According to DFT (PBEsol), InAl2 (#12) (remark: without LO-TO splitting) has an ω_max(Γ) of 267 cm^-1. At the DFT (PBEsol) level, Ga2Au2SeS3 (#8) (remark: without LO-TO splitting) shows an ω_max(Γ) of 367 cm^-1. At the r2SCAN meta-GGA level, AlGaIn2As4 (#115) (remark: without LO-TO splitting) shows an ω_max(Γ) of 360 cm^-1. At the HISS level, MoN (#194) ((11-20) plane strained biaxially by +2.4%) (remark: without LO-TO splitting) shows an ω_max(Γ) of 633 cm^-1. In experiments on NbS2 (3-layer polytype, R3m) at ambient pressure, the highest zone-centre phonon is 450 cm⁻¹ (Raman spectroscopy). At the HSE06+D3(BJ) level, NbS2 (#166) (at 1.5 GPa) (remark: without LO-TO splitting) shows an ω_max(Γ) of 439 cm^-1. According to HSE12, MoC (#63) (at 8 GPa) (remark: without LO-TO splitting) has an ω_max(Γ) of 586 cm^-1. According to DFT (PBEsol), As2OSeS (#1) (remark: without LO-TO splitting) has an ω_max(Γ) of 687 cm^-1. According to DFT (PBEsol), Mo3Ta4 (#139) (remark: without LO-TO splitting) has an ω_max(Γ) of 242 cm^-1. At the r2SCAN+D3(BJ) level, LiH4WNS4 (I-4) (remark: without LO-TO splitting) shows an ω_max(Γ) of 3380 cm^-1. At the HISS level, GaCoRuTi (#216) (at 4 GPa) (remark: without LO-TO splitting) shows an ω_max(Γ) of 296 cm^-1. According to MACE-MPA-0 (machine-learned potential), AlWS4 (#65) (+3.6% shear, axes [100] and [001]) (remark: without LO-TO splitting) has an ω_max(Γ) of 417 cm^-1. At the DFT-LDA level, AlGa2AgY (#119) (remark: without LO-TO splitting) shows an ω_max(Γ) of 287 cm^-1. At the r2SCAN meta-GGA level, InBa2O3F (#129) ((001) plane strained biaxially by -2%) (remark: without LO-TO splitting) shows an ω_max(Γ) of 639 cm^-1. According to MACE-MPA-0 (machine-learned potential), Pd4Ta (#87) (remark: without LO-TO splitting) has an ω_max(Γ) of 189 cm^-1. At the DFT (PBEsol) level, Zn2Mg2Se3Te (#5) (lattice fixed to that of Cd2Zn2Se3Te) (remark: without LO-TO splitting) shows an ω_max(Γ) of 274 cm^-1. At the r2SCAN meta-GGA level, MgInGa4S8 (F-43m) (-1% uniaxial strain along [111]) (remark: without LO-TO splitting) shows an ω_max(Γ) of 383 cm^-1.